Computed values

| compound | space group | case | theory | remark | result | measured |
|---|---|---|---|---|---|---|
| tetragonal ordered Sn0.2Ge0.8Se0.6Te0.4 | I4mm | -1% (110) biaxial strain | r²SCAN | - | computed band-gap energy 0.3 eV | - |
| Pb3Te2Br2 | C2/m | - | MS1 | - | average volume per atom 38 A^3/atom | - |
| monoclinic MgBeZn4S6 | Cm | - | HSE | - | average volume per atom 19 A^3/atom | - |
| delta-GaSe | P63mc | - | PET-OMat-S+D3(BJ) (machine-learned potential) | - | average volume per atom 25 A^3/atom | volume = 24.41 Å³/atom (diffraction) |
| triclinic Cu4Al5 | P-1 | - | HSE12s+SOC | - | average DOS within approximately ±0.2 eV of the Fermi level 0.253 states/eV per atom | - |
| orthorhombic TiSe2 | Pbcn | lattice fixed to that of PbSe2 | GGA-PBEsol | - | strong-absorption edge at α = 10 × 10⁴ cm⁻¹ 0.877 eV; reflectivity R(λ = 589 nm) 41.13 %; real part of the complex refractive index at 589 nm 3.190; real part of the complex refractive index at 193 nm 1.370; extinction coefficient at 193 nm 0.898 | unstrained TiSe2 (P-3m1): refractive index = 5.92 |
| rhombohedral La4In3 | R-3 | - | HISS | - | average volume per atom 32 A^3/atom | - |
| rhombohedral ordered HgS0.5Se0.5 | R3m | R3m site ordering, fraction of unlike pairs = 12% | HSE | doubtful: it includes the strain energy of another functional's geometry | energy per atom referenced to the R3m-ordered phase with 25% unlike pairs -0.250 meV per atom | - |